- MoReSe₂S₂, atomically thin sheet: DFT-PBEsol work function Φ 4.3 eV
- MgSiO₃ (C2/m, no. 12): DFT-PBEsol (remark: doubtful: it includes the strain energy of another functional's geometry) ΔEf -2.9 eV atom⁻¹; vs lab value: MgSiO3 (I): formation enthalpy = -1548.9 kJ/mol (298.15 K, HF solution calorimetry)
- MnP-type NiSi (Pnma, no. 62), Au(Ni) center, 6.25% Au-doped: DFT-PBE length of lattice vector a 5.205 Å, b-axis lattice constant 3.410 Å, c lattice constant 5.649 Å, average nearest-neighbor distance at the 10-coordinate dopant site 2.607 Å, lattice volume change on a per-atom basis 2.528 %
- Ni-Sn compound Ni₃Sn₂ (Pnma, no. 62), (001) facet, 12.3-Å-thick slab: DFT-PBE E_surf 1.1 J/m2
- iron antimonide (FeSb₂) (Pnnm, no. 58), (001) facet, 7.8-Å-thick slab: DFT-PBE (remark: doubtful) calculated energy gap 0.0 eV; vs lab value: bulk FeSb2 (marcasite, Pnnm): band gap = 0.03 eV (single crystal, electrical resistivity)
- lanthanum nickel phosphide (LaNi₂P₂) (I4/mmm, no. 139), (100) facet, 7.9-Å-thick slab: r2SCAN+rVV10 calculated energy gap 0.0 eV; vs lab value: bulk LaNi2P2 (I4/mmm): band gap = 0 eV (a metal, no gap)
- L10 NiCu (P4/mmm, no. 123): r2SCAN+SOC (remark: doubtful: the average over energy may be far from the value at the Fermi level itself, and can even change the other way) near-Fermi-level density of states (DOS, window half-width ≈ 0.4 eV) 1.013 states/eV per atom
- Mg-Ag compound MgAg₃ (I4/mmm, no. 139), (100) facet, 8.2-Å-thick slab: DFT-PBE work function Φ 3.8 eV
- molybdenum cobalt boride (MoCo₂B₄) (Immm, no. 71), (001) facet, 18.5-Å-thick slab: DFT-PBEsol near-Fermi-level density of states (DOS, window half-width ≈ 0.2 eV) 0.343 states/eV per atom
- gallium aluminum tin oxide (Ga₂Al₂SnO₈) (C2/m, no. 12), Cl(O) center (site 2 of 4), 6.25% Cl-doped: DFT-r2SCAN length of lattice vector a 12.09 Å, b-axis lattice constant 3.097 Å, c lattice constant 9.525 Å, average nearest-neighbor distance at the 3-coordinate dopant site 2.470 Å, lattice volume change on a per-atom basis 7.430 %
- Ge2N2O (Cmc21): DFT-PBEsol V/N 14 Å3/atom; vs lab value: volume = 13.68 Å³/atom (diffraction)
- magnesium copper gold fluoride (Mg₂CuAuF₆) (Fm3̄m, no. 225): DFT-PBEsol density 5.931 g/cm³, mean nearest-neighbour (NN) spacing 2.111 Å, length of lattice vector a 7.796 Å, mean bond length at the Au site for 12-fold coordination 2.756 Å, mean bond length at the Cu site for 12-fold coordination 2.756 Å
- (112̄0)-oriented TlInS₂-II surface, 3.8-Å-thick slab: DFT-PBEsol EA 4.2 eV
- Sb2SeTe2 (R3m), sheet, 2 layers: PBE+D3(BJ) mean nearest-neighbour (NN) spacing 2.967 Å, vertical distance between the top and bottom atoms 16.87 Å, mean interlayer distance 9.632 Å
- titanium vanadium oxide (TiVO₄) (Cmmm, no. 65): DFT-PBEsol near-Fermi-level density of states (DOS, window half-width ≈ 0.4 eV) 0.427 states/eV per atom, spin polarisation of the electronic states near the Fermi level 83.20 %, maximum local spin moment 0.894 μ_B
- niobium tungsten sulfide (NbWS₄) (P6̄m2, no. 187), neutral Vac(Nb) center, 24-atom host supercell, chemical potentials taken from the elemental phases: PBE+D3(BJ) defect formation energy 5.7 eV
- Fe₉In₂GeC₃ (P3̄m1, no. 164): MACE-MPA-0 (machine-learned potential) Voigt–Reuss–Hill shear modulus 99.02 GPa, Young's modulus E in the Hill approximation 257.0 GPa, highest phonon frequency at q = 0 for the cell used in the calculation 630.2 cm^-1, ΔH_mix relative to Fe₃InC (Pm3̄m) and Fe₃GeC (Pm3̄m) -9.053 meV atom⁻¹, ν (Hill average) 0.298, polycrystalline longitudinal elastic wave velocity vl 6.495 km s⁻¹
- body-centered cubic Au, neutral Vac(Au) center, 32 atoms/cell: DFT-PBE mean radial shift ⟨Δr⟩ of the defect's first neighbours (negative if inward) -0.099 Å, largest displacement magnitude among host-lattice atoms 0.099 Å
- InGaSeTe (Cm, no. 8), atomically thin sheet, 2L: rev-vdW-DF2 (remark: doubtful) valence band maximum below the vacuum level 5.3 eV
- (100)-oriented Ag₂GeO₃ surface (Pmmn, no. 59), 6.1-Å-thick slab: DFT-PBE calculated energy gap 0.2 eV; vs lab value: bulk Ag2GeO3 (phase not stated): band gap = 1.8 eV
- C, atomically thin sheet: BLYP work function Φ 3.9 eV
- InGaAl2O6 (Cm), neutral O interstitial, 30-atom cell, from the pure elements: optB88-vdW (remark: doubtful: it includes the strain energy of another functional's geometry) defect formation energy 1.9 eV
- magnesium zinc oxide (Mg₅ZnO₆) (P4̄m2, no. 115): DFT (LDA) (remark: doubtful: it includes the strain energy of another functional's geometry) ΔH_mix relative to MgO (Pm3̄n) and ZnO (Pm3̄n) -2.951 meV atom⁻¹
- Ra, film, in (110) orientation,, ≈11-Å-thick layer: DFT-PBEsol length of lattice vector a 5.064 Å, b-axis lattice constant 7.161 Å, mean nearest-neighbour (NN) spacing 4.348 Å, vertical distance between the top and bottom atoms 7.071 Å
- ferroelectric NaNO₂, C(N) center, 25% C-doped: DFT-r2SCAN (remark: doubtful) length of lattice vector a 3.466 Å
- anti-NiAs-type NbN, P(N) center, 25% P-doped: DFT-PBE length of lattice vector a 3.051 Å, c lattice constant 5.932 Å, average nearest-neighbor distance at the 6-coordinate dopant site 2.534 Å, lattice volume change on a per-atom basis 11.61 %
- Li4La2TlIn (R-3m), Si substituting for Tl, 1 in 4: DFT-PBE length of lattice vector a 5.001 Å, c lattice constant 24.51 Å, average nearest-neighbor distance at the 8-coordinate dopant site 3.021 Å, lattice volume change on a per-atom basis -2.321 %
- niobium tin sulfide (NbSn₂S₆) (P3̄m1, no. 164): LDA (VWN) near-Fermi-level density of states (DOS, window half-width ≈ 0.4 eV) 0.230 states/eV per atom
- MgCd₄HgSe₃S₃ (Cm, no. 8): DFT-r2SCAN density 5.205 g/cm³, mean nearest-neighbour (NN) spacing 2.553 Å, length of lattice vector a 15.61 Å, b-axis lattice constant 4.237 Å, c lattice constant 10.08 Å, conventional unit cell angle β 105.4 °
- Fe2PtNi (Pmmm), (110) surface, 6.3 Å film: DFT-PBE magnetic moment 1.7 μ_B/atom
- Ti-Mo-Al compound TiMoAl₆ (C2/m, no. 12), (010) facet, 3.8-Å-thick slab: PET-OMAD-S (machine-learned potential) E_surf 1.9 J/m2
- ilmenite NiTiO3 (R-3), (0001) surface, 18.1 Å film: DFT-PBEsol magnetic moment 0.4 μ_B/atom